formula	symmetry	system	theory	result	lab value
MnNi	Pnma, orthorhombic	-	r2SCAN	net magnetic moment μ 0.00 μB per atom	-
ScTa2AlB4	P63/mmc, hexagonal	-	r2SCAN	calculated energy band gap 0.00 eV	-
Sb4Se3S3	P21/m, monoclinic	-	HSE06	calculated energy band gap 1.53 eV	Sb4Se3S3 (alloy, Pnma): band gap 1.33 eV (nanostructure, optical absorption)
half-Heusler ZrIrAs	-	He_i	r2SCAN	binding energy of an extra helium atom to the host lattice -0.98 eV; volume change on inserting one He atom 2.3 Å³; net spin moment change of the simulation cell after inserting one helium atom 0.00 μ_B	-
AlP	I-43d	-	r2SCAN	formation energy per atom -0.50 eV/atom	AlP (zincblende, F-43m): formation enthalpy -164.4 kJ/mol (298.15 K)
HfCd	P-3m1	-	r2SCAN	net magnetic moment μ 0.00 μB per atom	-
TlBa2LaHf4O12	Pm	-	r2SCAN	net magnetic moment μ 0.00 μB per atom	-
tri-alpha-PbO2-type zinc tantalate	-	-	G₀W₀@r2SCAN (with r2SCAN's spin-orbit coupling added)	calculated smallest direct gap from G0W0 with spin-orbit coupling 5.21 eV; calculated minimum direct gap minus fundamental gap from G0W0 with spin-orbit coupling 0.00 eV	-
Ag2Au3Sc5O10	C2/m, monoclinic	-	HSE06	calculated min. direct gap 3.34 eV; calculated SOC-corrected band gap 2.95 eV	-
AlVO4	P3121	-	r2SCAN+U	formation energy per atom -2.76 eV/atom	-
NbMoAs2S4(001) surface	P21/c, monoclinic	-	r2SCAN	γ_surf 0.05 J/m²	-
La6NbO12	R-3, rhombohedral	-	r2SCAN	net magnetic moment μ 0.05 μB per atom	-
LiSr2BiSe	P21/m, monoclinic	-	r2SCAN	G 24 GPa; Young modulus 59 GPa	-
Pd12Cu3Sb4	P63/m, hexagonal	-	r2SCAN	K_0 137 GPa	-
BaGe4O9	P321	-	DD-RSH-CAM with spin-orbit coupling	calculated energy band gap 7.28 eV	-
Cd5Te4Se	I-4, tetragonal	-	HSE06	calculated energy band gap 1.18 eV	Cd5Te4Se (alloy, F-43m): band gap 1.43 eV (photoluminescence)
inverse Heusler Fe2NiGa(110) surface	-	slab: large	RPBE	C adsorption energy (RPBE) 1.68 eV; O adsorption energy (RPBE) -0.30 eV; carbon adsorption energy minus oxygen adsorption energy calculated with the RPBE functional 1.98 eV	-
BaLa2NiO5	P-421m, tetragonal	-	r2SCAN+U+rVV10	ΔE vs. competing phases 42 meV/atom	-
Ba4As2Te	I-42d	-	r2SCAN+rVV10	K_0 33 GPa	-
AgIn23Sb8S48	Pm, monoclinic	-	HSEsol	calculated energy band gap 1.89 eV	-
BaLa15Ni8O32	P1, triclinic	-	r2SCAN+U	density 6.96 g/cm^3; ΔE vs. competing phases 7 meV/atom	-
HgCd7Te8	F-43m	(210) surface	r2SCAN+rVV10	γ_surf 0.52 J/m²	-
Ti6Sn4W3MoO32	P1, triclinic	-	r2SCAN+rVV10	volume per atom 11.2 Å^3/atom	-
RuGa2Sb6	P-1, triclinic	-	r2SCAN+rVV10	formation energy per atom -0.11 eV/atom	-